Compound & Space group & System & experiment & Functional & Remark & Result \\
\hline
FeLa$_2$LiO$_6$ & R$\bar{3}$ & uniaxially strained by +1.5% along [0001] & - & HSE & not the ground state; doubtful & hole mass (harmonic mean over directions) 1.716 m_e \\
MgAsP & Pna2$_1$ & - & - & WC & - & hole mass (harmonic mean over directions) 0.817 m_e \\
Al$_2$AgCuS$_3$Te & Cm & - & - & PBEsol+D3(BJ) & doubtful & hole mass (harmonic mean over directions) 0.487 m_e \\
CsPbBr$_3$ (cesium lead bromide) & P4/mbm & uniaxially strained by -1% along [001] & unstrained CsPbBr3 (Pnma): hole mass 0.24 m_e (single crystal, angle-resolved photoelectron spectroscopy) & GGA-PBEsol & - & hole mass (harmonic mean over directions) 0.188 m_e; energy relative to the unstrained cell 0.592 meV/atom; uniaxial stress, positive in tension -0.472 GPa \\
Xe (xenon) & Fm$\bar{3}$m & - & - & PBEsol+D3 & doubtful & hole mass (harmonic mean over directions) 1.174 m_e \\
C$_8$H$_4$Cl$_2$N$_2$ & C2/c & pressure: 4 GPa & - & LDA & - & hole mass (harmonic mean over directions) 1.290 m_e \\
Sn$_2$Cs$_4$Cl$_4$IBr$_3$ & Amm2 & - & - & MGGAC & - & hole mass (harmonic mean over directions) 0.258 m_e; median energy of the optical transitions 7.046 eV \\
n-butane (C$_4$H$_{10}$) & - & -1.2% biaxial strain parallel to (001) & - & SCC-DFTB+LJ (tight binding) & doubtful & hole mass (harmonic mean over directions) 4.474 m_e \\